- Pd8Ge2Si [C2/m], (20-1) surface: r²SCAN surface energy 1.47 J/m2
- Ti₅GaSb₃ [P6₃/mcm], (0001)-oriented surface: r²SCAN vacuum work function 3.64 eV
- SrAl₉ZrO₁₅(BO₃) [P6₃/m]: r²SCAN shear modulus of elasticity 125 GPa, Young modulus 312 GPa
- Mg₂HgZnSe₄ [I4̄2m]: r²SCAN lattice thermal conductivity along the a axis at 300 K from the Boltzmann transport equation with r2SCAN 2.64 W/m·K, lattice thermal conductivity along the b axis at 300 K (BTE, r2SCAN) 2.64 W/m·K, phonon thermal conductivity along the c axis at 300 K from r2SCAN Boltzmann transport calculations 2.20 W/m·K, r2SCAN BTE mean free path Λ50 at 50% thermal conductivity accumulation at 300 K 50.2 nm, mean κ_lat at 300 K with no phonon–isotope scattering (r2SCAN phonon BTE) 2.55 W/m·K, four-phonon contribution to the total scattering rate of heat-carrying phonons at 300 K (BTE, r2SCAN) 25.0 %
- CuZn₂AlTe₄ [I4̄2m]: r²SCAN EPC constant λ at a p-type doping level of 0.1 holes/atom (r2SCAN) 0.25, r2SCAN logarithmically averaged phonon energy ħω_log at a doping of 0.1 holes per atom 9.3 meV, superconducting critical temperature Tc at a hole doping of 0.1 per atom (anisotropic theory, r2SCAN) 0.0 K, r2SCAN superconducting transition temperature at a doping of 0.1 holes per atom 0.0 K
- SrMg3SiN4 [I41/a]: r²SCANh total (electronic + ionic) dielectric constant 16.5
- lead bismuth oxyiodide [I4mm]: HSE06+D3 volume per atom 21.2 Å3/atom
- Rb2Pb4O7 [P-1]: r²SCAN lattice thermal conductivity along the most conductive direction at 300 K (BTE, r2SCAN) 3.00 W/m·K
- SbAsSe3 [P21/c], (010) surface: r²SCAN+rVV10 VBM depth below vacuum 5.43 eV
- Tb2CI2 [P-3m1]: HSE (remark: 4f levels left out) theoretical Eg^dir 1.41 eV
- AcGaO₃ [Pm3̄m], carriers: holes: HSE hole mass mh along the lowest-mass direction with the HSE06 hybrid functional 1.63 mₑ, HSE06-calculated hole mass mh along the highest-mass direction 1.63 mₑ, assured DOS mass md* for holes from HSE06 3.70 mₑ, Nv*K* for holes (HSE06) 7.4, assured hole Fermi surface complexity factor (HSE06) 2.9, min[E_VB1(k) − E_VB2(k)] for the top two valence bands near the VBM (HSE06) 0.00 eV
- ZrMnAl [Amm2]: r²SCAN+rVV10, from the Fermi surface average unscreened plasma frequency 2.10 eV
- Li₅Ni₂(PO₄)₃ [P2₁/m]: r²SCAN+U E_f -2.28 eV/atom
- HfTa₄Re₅ [P4/mmm]: r²SCAN E_f -0.49 eV/atom
- MoSi2-type Zr₂Cu, (213)-oriented surface: r²SCAN surface energy 1.95 J/m2
- CuC₂NH₅I [C2/c]: HSE06+D3 magnetic moment 0.00 μ_B/atom
- YInSe₃ [R3m]: a fit to the RPA's screening (on r²SCAN's bands) screening parameter μ 1.19 Å⁻¹
- SrYScTe₄ [Pnma]: r²SCAN+rVV10 bulk elastic modulus 47 GPa
- TaMn₃ [Fm3̄m], j: 0.9, double counting: fixed, bands: r2scan, kelvin: 600: r²SCAN+DMFT at 600 K with J = 0.9 eV and a fixed double counting relative change in resistivity for a tenfold reduction in the assumed scattering rate 11 %, DMFT power factor in the paramagnetic state at 600 K 0.8 μW/(cm K²), electronic thermal conductivity κe in the paramagnetic state at 600 K from DMFT 13.7 W/m·K
- cesium dihydrogen phosphite [P2₁/c]: r²SCAN ρ_calc 3.14 g/cm^3, decomposition energy (negative if stable) 8 meV atom⁻¹, cohesive energy per atom 4.22 eV/atom
- CaZn₇O₈ [P3m1]: r²SCAN shear modulus of elasticity 36 GPa, Young modulus 98 GPa
- Rb5AsS4Br2 [Amm2]: r²SCAN theoretical Kane energy at the minimum direct band gap 0.02 eV
- LiNiSnO₄ [Imma]: r²SCAN+U magnetic moment 0.14 μ_B/atom
- Sr₅Nb₂O₁₀ [Cmc2₁]: r²SCANh ε_inf 3.58, frequency of the lowest Γ-point optical mode -106 cm-1, maximum zone-center phonon frequency with LO-TO splitting 820 cm-1
- Sb₂Te₂S [R3̄m], temperature: 600, bands: hse06, doping: 19: Boltzmann transport at a constant relaxation time (r²SCAN's bands fitted to HSE06's, with spin-orbit coupling) CRTA Seebeck coefficient α at 600 K for 10¹⁹ cm⁻³ electron doping -267 μV/K, transport effective mass at an electron density of 10¹⁹ cm⁻³ and 600 K 0.20 mₑ, n-type complexity factor Nv*K* at 600 K and n = 10¹⁹ cm⁻³ 3.0, doping-optimized n-type power factor at 600 K for a 10 fs scattering time 26.6 μW/(cm K²), (S²σ)_max for electron doping along the highest-PF axis (CRTA, τ = 10 fs, T = 600 K) 56.0 μW/(cm K²), thermoelectric power factor (PF) anisotropy ratio, best/worst axis, with electron doping optimized for the best axis (T = 600 K) 1.1
- SmNiSb2 [P4/nmm], (201) surface, no spin: r²SCAN vacuum work function 4.41 eV
- HgZn₂Se₃ [Imm2], temperature: 600, bands: hse06, carriers: electrons, doping: 19: AMSET without the carriers' screening of phonons (r²SCAN's bands fitted to HSE06's, with spin-orbit coupling) thermoelectric power from AMSET for 10¹⁹ electrons/cm³ at 600 K -132 μV/K, n-type PF_max at 600 K calculated with AMSET 3.6 μW/(cm K²), AMSET power factor at 600 K and optimal electron doping along the most favourable axis 3.8 μW/(cm K²), AMSET n-type PF_best/PF_worst at 600 K and the optimal doping for the best axis 1.1, zT_max (n-type, 600 K, assumed κ_lat) 0.18
- Cu3HfTe4 [Pmc21], element: Te: r²SCAN average screening-induced shift of the tellurium 3d5/2 level 0.50 eV
- La₃HfO [Pm3̄m]: r²SCAN+rVV10 ρ_calc 7.87 g/cm^3, decomposition energy (negative if stable) 129 meV atom⁻¹, cohesive energy per atom 5.57 eV/atom, DOS(EF) 0.86 per eV per atom
- K3SbS4 [I-43m]: r²SCAN+rVV10 volume per atom 28.0 Å3/atom [expt.: K3SbS4 (Cmc21): volume 29.12 Å³/atom (diffraction)]
- LaTeCl [P4/nmm]: strained cells' levels (r²SCAN, without spin-orbit coupling) deformation potential E_def of the valence band 1.0 eV
- BaSrZnWO₆ [F4̄3m]: r²SCAN bulk elastic modulus 148 GPa